Simulation summary

In experiments on VAsO5 (P21/c), the volume is 11.92 Å³/atom (298 K, diffraction). When vanadyl arsenate [P4/nmm] is calculated with rVV10, the V/N is 12.7 Å³/atom.
We ran BLYP on CdSc3O [Pm-3m] and found that its V/N is 18.1 Å³/atom.